Computed values

Crystal	Symmetry	System	Functional	Result	lab value
rock-salt SrTe	Fm-3m	(110) in-plane biaxial strain of +1.2%	WC	harmonic average of the effective mass of holes over crystal directions 0.333 m_e	-
cubic CaF2	-	(001) in-plane biaxial strain of +4.5%	DFT (LDA)	atomic volume 13.7 Å³ per atom	unstrained CaF2 (Fm-3m): volume = 13.58 Å³/atom (diffraction)